Mg2 S2 Se1 Zn1 (space group Cmc2₁) was studied in MACE-MPA-0 (machine-learned potential), where its bulk modulus K equals 54 GPa. Within DFT (PBEsol), Al1 C1 Fe1 Sc2 (space group P4/mmm) (at 9 GPa) is found to have an average volume per atom of 13.8 Å^3/atom. Within r2SCAN+rVV10, NiPdIn2 (space group Pmm2) (-0.5% biaxial strain in the (001) plane) is found to have an average volume per atom of 16.0 Å^3/atom. EuZnSbF (space group P4/nmm) (+0.75% shear strain between [001] and [100]) was studied in v2-sregTM, where its magnetic moment equals 1.74 Bohr magnetons per atom. CrVO4 (space group Cmmm) was studied in DFT (PBEsol) (remark: doubtful), where its mean density of states in a window of roughly ±0.2 eV centred on EF equals 0.350 states/eV per atom, its spin polarisation near the Fermi level equals 92.28 % and its maximum local spin moment equals 2.247 μ_B. In the lab, CrVO4 (Cmcm) shows an ordered moment of 2.1 μB (for Cr, 4.2 K). Within MVS, S1 Sc2 Se1 Te1 (space group Pm) is found to have an average electron effective mass of 0.46 m0. In3 Pd2 (space group P3̄m1) (-2% (101̄0) biaxial strain) was studied in r2SCAN meta-GGA, where its lattice parameter c equals 5.458 Å, its density ρ equals 9.416 g/cm^3, its mean nearest-neighbor separation equals 2.712 Å, its shortest Pd–neighbor distance in the first coordination shell equals 2.705 Å, its distance from Pd to its farthest first-shell neighbor equals 3.165 Å and its lattice strain perpendicular to the (101̄0) planes equals 2.030 %. When unstrained In3 Pd2 (P-3m1) is measured, a = 4.537, c = 5.508 Å. Within DFT-LDA, BiF₃ (bismuth trifluoride) (space group P6₃/mmc) is found to have an E_onset (α = 10 μm⁻¹) of 5.154 eV, a spectral reflectance at 589 nm of 12.61 %, a n at 589 nm of 2.101, an optical extinction coefficient at a wavelength of 589 nm of 0.000, a n at 193 nm of 2.516 and an optical extinction coefficient at a wavelength of 193 nm of 1.486. When BiF3 (cubic, Fm-3m) is measured, the refractive index is 1.74 (at 589 nm). Within DFT-LDA, N (space group P63/mmc) is found to have an average volume per atom of 17.8 Å^3/atom. Pb2 V1 (space group P6₂22) was studied in DFT-LDA (remark: not the ground state), where its magnetic moment equals 0.94 Bohr magnetons per atom. Within TM, Cu2 Rh2 Ti1 W1 (space group Imm2) (remark: doubtful: it includes the strain energy of another functional's geometry) is found to have a formation energy of 0.00 eV/atom. Within DFT (PBEsol), Al2 Au5 (space group I4/mmm) (at 2.5 GPa) is found to have an average volume per atom of 16.1 Å^3/atom. Within DFT (PBEsol), TaCo5 (space group Cmmm) (spins ferromagnetic) is found to have a magnetic moment of 0.77 Bohr magnetons per atom. Within N12-SX, Bi2 Cd1 Sn1 (space group Fm3̄m) is found to have a mean density of states in a window of roughly ±0.2 eV centred on EF of 0.504 states/eV per atom and a Fermi velocity averaged over the Fermi surface of 9.742 10⁵ m/s. Within rVV10, C₁₂H₁₂N₂Te₂ (space group P1̄) is found to have an average electron effective mass of 0.98 m0. Within PET-MAD-S 1.6 (machine-learned potential), Au3 Cu1 La2 Sb4 (space group P4̄m2) is found to have an average volume per atom of 24.3 Å^3/atom. Within mBEEF, Au2 Ga1 Mg1 (space group Fm3̄m) (+0.8% (001) biaxial strain) is found to have an average volume per atom of 16.4 Å^3/atom. Measurements on unstrained Au2 Ga1 Mg1 (P63/mmc) find a volume of 17.91 Å³/atom (297 K, diffraction). C1 Co3 Cu1 Lu1 (space group P6/mmm) (fixed LaCo₃CuC cell) was studied in r2SCAN meta-GGA, where its mean density of states in a window of roughly ±0.4 eV centred on EF equals 0.902 states/eV per atom. Bi2 Mg7 (space group P3̄1m) was studied in HSE06 hybrid DFT (remark: doubtful), where its mean density of states in a window of roughly ±0.2 eV centred on EF equals 0.381 states/eV per atom. Within optB88-vdW, Ag3 Au1 Sb4 Te4 (space group P1̄) (P1̄ ordering, 50% unlike pairs) is found to have a mean density of states in a window of roughly ±0.4 eV centred on EF of 0.297 states/eV per atom. Al1 O1 Zr2 (space group P6₃/mmc) was studied in HSE06 hybrid DFT, where its frequency of the lowest Γ-point optical mode (negative values denote imaginary frequencies) equals 85.94 cm^-1. In1 Mn1 Zr2 (space group P4/mmm) was studied in vdW-DF2 (remark: doubtful: differences from other cells or methods may come from unequal k-meshes, smearings or other settings), where its GH equals 34.99 GPa, its VRH-averaged elastic modulus E equals 93.19 GPa and its elastic stiffness constant C44 equals 32.69 GPa. C4 Se6 (space group P2₁/c) was studied in r2SCAN+D3(BJ) (remark: doubtful: it relaxed to a cell whose proportions differ from the given one's by over 8%), where its direction-averaged hole mass mh (harmonic mean) equals 1.928 m0. Within mBEEF, C1 O2 Ti6 (space group P3̄1m) is found to have a mean density of states in a window of roughly ±0.2 eV centred on EF of 0.747 states/eV per atom. Cu1 Hf1 Pd2 (space group P4/mmm) was studied in WC, where its calculated bandgap equals 0.00 eV. Within PET-MAD-S 1.6 (machine-learned potential), B6 Ta4 V1 (space group Cmmm) (remark: without LO-TO splitting) is found to have a highest Γ-point phonon frequency of 910 cm^-1. As2 Ca1 Cu2 Sr1 (space group P3̄m1) ([0001] axis strained uniaxially by +1.5%) was studied in r2SCAN meta-GGA, where its average transverse strain equals -0.219 %. KAl6 (space group Pm-3m) was studied in HSE06 hybrid DFT, where its formation energy equals 0.31 eV/atom. Within PBEsol+DMFT, 1T-niobium diselenide is found to have a largest persistent d-electron local moment in the paramagnet of 0.155 μ_B, a maximum instantaneous local moment of a d shell of 1.708 μ_B and a quasi-particle mass in units of the bare band mass of 1.120. Within r2SCAN+SOC, Ge1 Si1 Ta1 (space group P3₁12) ([0001] axis strained uniaxially by -0.8%) is found to have a calculated bandgap of 0.00 eV. In the lab, unstrained Ge1 Si1 Ta1 (phase not stated) shows a band gap of 0 eV (metallic, no gap). Within HSE06 hybrid DFT, Ba2 La2 O5 (space group P4/mmm) is found to have a calculated lowest direct bandgap of 3.337 eV. Within HSE06 hybrid DFT, ZrGe2 (space group P6/mmm) is found to have a calculated bandgap of 0.00 eV. As measured, ZrGe2 (oC12 (ZrSi2), Cmcm) has a band gap of 0 eV (a metal, no gap).